Simulation summary

Within PBEsol, KAlSTe in Pmm2 (at 3 GPa) is found to have a DOS within ~0.2 eV of E_F of 0.035 states/eV per atom.
Measurements on LaScO3 (Pnma) find a refractive index of 2.15 (film, ellipsometry at 400 nm). lanthanum scandate in P3m1 was studied in PBEsol, where its min. optical phonon freq. at Γ (imag. as negative) equals 133.7 cm^-1, its average high-frequency dielectric constant equals 5.080, its polarization-averaged long-wavelength refractive index equals 2.254 and its birefringence (n_e − n_o) equals -0.054.
ordered PbZr₀.₅Ti₀.₅O₃ in Pmm2 was studied in TPSS, where its calculated lowest direct bandgap equals 2.436 eV.
Hf₃GeO₈ in P2/m was studied in r2SCAN, where its calculated band-gap energy equals 3.18 eV.
In the lab, HgTe (F-43m) shows a hole mass of 0.5 m_e (density-of-states). mercuric telluride in P3₂21 was studied in GLLB-SC, where its direction-averaged hole mass m_h (harmonic mean) equals 0.667 m0.
Al2TaNbO8 in Cm (-1% biaxial strain in the (010) plane) was studied in MACE-MPA-0 (machine-learned potential), where its volume per atom equals 12.1 Å³ per atom.
Within SevenNet-l3i5+D3(BJ) (machine-learned potential), HfSn₃S₂Se₆ in P3m1 is found to have a G_Hill of 17.33 GPa, a modulus of elasticity (Hill average) of 44.27 GPa, a C11 of 98.08 GPa, a C12 of 37.38 GPa, a C13 of 15.39 GPa and a C33 of 28.83 GPa.
Within PET-OMAD-S (machine-learned potential), ordered Zr₀.₅Ti₀.₅TaSi₂ in Pmm2 (remark: doubtful: it relaxed to a cell whose proportions differ from the given one's by over 8%) is found to have a volume per atom of 16.0 Å³ per atom.
Within PBE, RuAl₂ in P3̄m1 (on the lattice of CoAl2) (remark: doubtful: differences from other cells or methods may come from unequal k-meshes, smearings or other settings; without LO-TO splitting) is found to have a highest-frequency Γ mode without LO–TO splitting of 410 cm^-1.
Ti₂NbCP₂ in P3m1 was studied in SevenNet-l3i5 (machine-learned potential), where its C44 equals 102.6 GPa, its ν_H equals 0.313, its aggregate compressional wave velocity V_P equals 6.957 km s⁻¹, its isotropic aggregate V_S equals 3.630 km s⁻¹ and its Debye characteristic temperature from elastic data equals 504.3 K.
TaPO in P21/c was studied in r2SCAN, where its mass per unit volume equals 8.753 g/cm3, its mean nearest-neighbour (NN) spacing equals 2.155 Å, its a-axis length equals 5.840 Å, its b equals 5.643 Å, its cell parameter along the c axis equals 5.304 Å and its angle β between the conventional lattice vectors a and c equals 98.31 deg.
MnZnC₂O₆ in R3̄ was studied in PBEsol (remark: without LO-TO splitting), where its highest-frequency Γ mode without LO–TO splitting equals 1401 cm^-1.
Within PBE, Hf3NbC4 in Pm-3m (at 4 GPa) (remark: doubtful) is found to have a total DOS at the Fermi energy of 0.192 states/eV per atom.
Within HSE03, Ga₃PAs₂ in P3m1 is found to have a calculated band-gap energy of 1.55 eV.
TaSbO₅ in I4mm (at 2.5 GPa) was studied in PBEsol, where its a-axis length equals 5.270 Å, its cell parameter along the c axis equals 9.095 Å, its mass per unit volume equals 5.031 g/cm3, its mean nearest-neighbour (NN) spacing equals 1.883 Å, its shortest O nearest-neighbour distance equals 1.842 Å and its longest O bond length in the first coordination shell equals 1.914 Å.
When unstrained BaZrO3 (Pm-3m) is measured, the band gap is 5.1 eV (powder, UV-vis diffuse reflectance). cubic BZO (-1.5% biaxial strain in the (001) plane) was studied in GW (G0W0@PBEsol), where its calculated band-gap energy equals 4.68 eV.